DFT results

r2SCAN-L predicts that NbW3Ti2C3 (P3m1) (remark: doubtful: it includes the strain energy of another functional's geometry) has a formation energy of -0.41 eV/atom.

PBEsol predicts that Hg4Se3Te (R3m, No. 160) ((11-20)-plane biaxial strain: +2.4%) has an energy relative to the unstrained cell of 7.605 meV/atom and a mean in-plane stress, positive in tension of 1.703 GPa.

optPBE-vdW predicts that V2Si (I4/mcm, No. 140) has a lowest optical phonon at the zone centre (negative if imaginary) of 133.8 cm⁻¹.

HSE06 gives CdGa2Te2Se2 (C2, No. 5) a lowest optical phonon at the zone centre (negative if imaginary) of 53.96 cm⁻¹.

HSE06 gives SrVF6 (R-3m) (+2% biaxial strain in the (11-20) plane) a strain normal to the (11-20) plane of -2.971 %.

SevenNet-0 (machine-learned potential) gives BeCdGe2Sb4 (I-4) (remark: without LO-TO splitting) a highest zone-center phonon frequency of 376 cm-1.

Experimentally, unstrained CrAu4 (Au4X structure, I4/m) has an ordered moment of 3.2 μB (for Cr, literature magnetic measurement). HISS gives CrAu4 (C2/m, No. 12) ((001)-plane biaxial strain: +4.5%) a density of states within about 0.4 eV of the Fermi level of 0.273 states/eV per atom, a largest spin moment on one atom of 4.231 μB, an energy relative to the unstrained cell of 26.91 meV/atom and a mean in-plane stress, positive in tension of 4.287 GPa.

TM gives Ca3AgAl3Sn2 (P-62m) a density of states within about 0.2 eV of the Fermi level of 0.280 states/eV per atom.

r2SCAN predicts that InAlSb2 (Pmn21, No. 31) has a density of 4.977 g/cm³, a mean distance to the nearest neighbour of 2.708 Å, a lattice constant a of 4.486 Å, a lattice constant b of 7.772 Å and a lattice constant c of 7.375 Å.

HSE06 gives Mg2Zn3Al (R-3m, No. 166) ((0001)-plane biaxial strain: +0.8%) (remark: without LO-TO splitting) a highest zone-center phonon frequency of 332 cm-1.

WC predicts that PdCd3 (Fmmm, No. 69) has a density of states within about 0.4 eV of the Fermi level of 0.296 states/eV per atom.

r2SCAN predicts that Zn2TiO4 (C2/m, No. 12) (at the lattice parameters of Zn2HfO4) has a mean distance to the nearest neighbour of 1.964 Å and a mean distance from the Ti site to its 6 nearest neighbours of 2.036 Å.

MVS gives Al4Sb3N (Cm, No. 8) a density of states within about 0.4 eV of the Fermi level of 0.151 states/eV per atom.

HSE06 predicts that MgHf2Au3 (P4/mmm) (remark: without LO-TO splitting) has a highest zone-center phonon frequency of 227 cm-1.

r2SCAN gives L12 Pt3Pd (at the lattice parameters of Pt3Ag) a mean distance to the nearest neighbour of 2.805 Å and a mean distance from the Pd site to its 12 nearest neighbours of 2.805 Å.

r2SCAN predicts that ZrMoS4 (Pm, No. 6) has a density of states within about 0.2 eV of the Fermi level of 0.574 states/eV per atom.

PBEsol predicts that BaCaSeS (P1, No. 1) has a mean electronic relative permittivity of 5.521 and a long-wavelength refractive index (mean over directions) of 2.350.

In the lab, YAlO3 (Pnma) shows a bulk modulus of 200.4 GPa. PBEsol gives cubic perovskite YAlO3 (Pm-3m) a bulk modulus of 214 GPa.

r2SCAN predicts that RbNbSe3 (Cmc21, No. 36) (+2% (001) biaxial strain, out-of-plane dimension fixed) has a calculated smallest direct gap of 0.196 eV.

HSE12s+SOC predicts that BaRhZn2 (R3m, No. 160) (at the lattice parameters of BaRhCu2) has a calculated band gap of 0.00 eV.

HSE06 predicts that PbBe7S5Se3 (P3m1, No. 156) has a calculated smallest direct gap of 1.055 eV.

Experimentally, unstrained BiFeO3 (R3c) has an ordered moment of 3.8 μB (for Fe, approximate). r2SCAN predicts that rhombohedral BiFeO3 (under uniaxial strain of -1.5% in the [0001] direction) has a largest spin moment on one atom of 3.877 μB.

PET-MAD-S 1.6 (machine-learned potential) gives AlInTeS5 (P1, No. 1) (remark: doubtful: this method may have relaxed the cell to another structure than the given one; without LO-TO splitting) a highest zone-center phonon frequency of 483 cm-1.

HSE06 gives α-NaFeO2-type SrHfN2 (R-3m) (remark: doubtful: it includes the strain energy of another functional's geometry) a formation energy of -1.42 eV/atom.

LDA gives Ag2ZnGeSe2Te2 (C2) a shear modulus (Hill average) of 17.39 GPa, a Young's modulus (Hill average) of 47.35 GPa, a Poisson's ratio (Hill average) of 0.362, a longitudinal speed of sound in a polycrystal of 3.640 km/s, a transverse speed of sound in a polycrystal of 1.694 km/s and an elastic Debye temperature of 191.1 K.

r2SCAN+D3(BJ) predicts that SeS (P1, No. 1) ((010)-plane biaxial strain: -1.5%) (remark: doubtful: it relaxed to a cell whose proportions differ from the given one's by over 8%) has a lowest optical phonon at the zone centre (negative if imaginary) of 61.23 cm⁻¹.

Measurements on Li2CO3 (C2/c) find a thermal conductivity of 1.463 W/(m K) (solid). r2SCAN gives zabuyelite (Li2CO3) (C2/c, No. 15) a lowest optical phonon at the zone centre (negative if imaginary) of 96.87 cm⁻¹, a mean lattice thermal conductivity at 300 K of 6.905 W/(m K) and a mean lattice thermal conductivity at 300 K with a single isotope of each element of 6.956 W/(m K).

SG4 predicts that MnGaSi (I4/mmm, No. 139) (+2% (001) biaxial strain, out-of-plane dimension fixed) has a density of states within about 0.2 eV of the Fermi level of 0.655 states/eV per atom, an energy relative to the unstrained cell of 11.14 meV/atom and a mean in-plane stress, positive in tension of 6.703 GPa.

SOGGA gives In4GaAs3Sb2 (R3m) (+0.5% biaxial strain in the (11-20) plane) a lowest optical phonon at the zone centre (negative if imaginary) of 25.75 cm⁻¹.

PBEsol gives GaPV2O8 (C2/m, No. 12) (at the lattice parameters of AlGaV2O8) a density of states within about 0.4 eV of the Fermi level of 0.407 states/eV per atom, a spin polarisation near the Fermi level of 90.11 % and a largest spin moment on one atom of 0.694 μB.

GFN1-xTB (tight binding) predicts that BAl3P3As (Pm, No. 6) has an elastic Debye temperature of 462.8 K.

r2SCAN gives Au2Cu2SnSb (I4mm, No. 107) (+2% (001) biaxial strain, out-of-plane dimension fixed) (remark: doubtful) an energy relative to the unstrained cell of 8.379 meV/atom.